DFT results

| Crystal | Space group | Functional | Volume in the random-phase approximation [Å³/atom] | expt. |
|---|---|---|---|---|
| InS | Pnnm | the RPA on the volume (on PBEsol's orbitals) | 23.46 | volume 23.29 Å³/atom (diffraction) |